DFT results

| compound | symmetry | measured | method | remark | result |
|---|---|---|---|---|---|
| Na₂LaBiS₄ | I4̄m2 | - | HSE06 | - | calculated minimum direct energy gap 1.43 eV |
| Li4CoFe3O8 | R-3m | - | r²SCAN | - | formation energy -1.82 eV atom⁻¹ |
| TiH₃ | Fm3̄m | - | PBE | - | formation energy -0.16 eV atom⁻¹ |
| YMgAsSe | R3m | - | HSE06 | - | formation energy -1.51 eV atom⁻¹ |
| YTiB₄ | Immm | - | r²SCAN | - | formation energy -0.73 eV atom⁻¹ |
| LuCuMo₂O₈ | P1̄ | - | HSE06 | - | calculated minimum direct energy gap 1.96 eV |
| V₂N | Pnnm | - | PBEsol | - | atomic volume 10.1 A^3/atom |
| MgAu2 | Cmmm | - | r²SCAN | - | density ρ 13.33 g/cm3; E_hull (compound itself excluded from the hull) 15 meV per atom; crystal binding energy relative to isolated atoms 3.31 eV atom⁻¹; DOS at the Fermi level 0.26 per eV per atom |
| NaLaZr₂O₆ | Imm2 | - | r²SCAN | - | net magnetization 0.00 μB/atom |
| NaN₅ | Pmn2₁ | - | HSE06 | - | formation energy 0.13 eV atom⁻¹ |
| MoSn₂ | P6₂22 | - | r²SCAN | - | atomic volume 20.8 A^3/atom |
| LuAuTe₂ | Pna2₁ | - | r²SCAN+rVV10 | - | net magnetization 0.00 μB/atom |
| YTa4C5 | I4/m | - | r²SCAN | - | formation energy -0.62 eV atom⁻¹ |
| MnCoSn | P6₃/mmc | - | r²SCAN | - | B_0 127 GPa |
| TiGeBr₆ | P31m | - | HSE06+D3 | - | calculated minimum direct energy gap 1.93 eV; density ρ 4.02 g/cm3; E_hull (compound itself excluded from the hull) 88 meV per atom |
| Na₄AuSb₂ | R3̄m | - | r²SCAN+rVV10 | - | atomic volume 30.5 A^3/atom |
| Zn₂Ni₃GaO₈ | C2/m | - | r²SCAN | - | largest atom-resolved magnetic moment 1.15 Bohr magnetons; magnetisation μ_0M 0.25 T; Fermi-level spin polarization magnitude 100 %; min(E_non-FM) − E_FM 8 meV per magnetic atom |
| SrMnAs₂ | P4/nmm | - | r²SCAN | - | atomic volume 23.2 A^3/atom |
| CuBrCl | Cm | - | r²SCAN | - | net magnetization 0.00 μB/atom |
| Cs₂ThBr₆ | P3̄m1 | - | HSE06 | - | calculated minimum direct energy gap 5.26 eV |
| LuMnZrF₉ | P3m1 | - | r²SCAN | - | density ρ 3.75 g/cm3; E_hull (compound itself excluded from the hull) 56 meV per atom; crystal binding energy relative to isolated atoms 5.58 eV atom⁻¹ |
| CuBe₈C₄ | Pm3̄m | - | r²SCAN+rVV10 | - | density ρ 3.22 g/cm3; crystal binding energy relative to isolated atoms 4.80 eV atom⁻¹; DOS at the Fermi level 0.078 per eV per atom |
| GdNbO4 | C2/c | - | r²SCAN | - | average binding energy of interstitial Li 0.19 eV atom⁻¹; ΔV/V_0 on Li insertion 6.8 %; average Li intercalation voltage 0.19 V; incorporated Li content x (atoms/f.u.) 1; ΔE vs. competing phases (Li-filled host) 159 meV per atom |
| MnZn | Fd3̄m | MnZn (Pm-3m): volume = 14.47 Å³/atom (diffraction) | r²SCAN | - | atomic volume 13.9 A^3/atom |
| MgBeH₄ | I4̄ | - | r²SCANh | - | net magnetization 0.00 μB/atom |
| NaSbSe₂ | Cc | - | G₀W₀@r²SCAN (with r²SCAN's spin-orbit coupling added) | - | smallest direct bandgap in single-shot GW (G₀W₀) with spin–orbit effects 1.48 eV; calculated E_g,dir − E_g (G0W0+SOC) 0.11 eV |
| ordered LiBr₀.₅Cl₀.₅ | P4̄m2 | - | PBE | - | net magnetization 0.00 μB/atom |
| Cs2La3YCl14 | P21/m | - | r²SCAN+rVV10 | - | calculated bandgap 4.74 eV |
| ThV2O6 | P4/mmm | - | r²SCAN | the magnetic order is undecided | net magnetization 0.22 μB/atom |
| NaLuMgSe3 | R3m | - | r²SCAN+rVV10 | - | net magnetization 0.00 μB/atom |
| CaPtSi | P63/mmc | - | PBE | - | net magnetization 0.00 μB/atom |
| Lu₄B₂O₉ | P2₁/c | - | HSE06 | - | calculated bandgap 6.53 eV |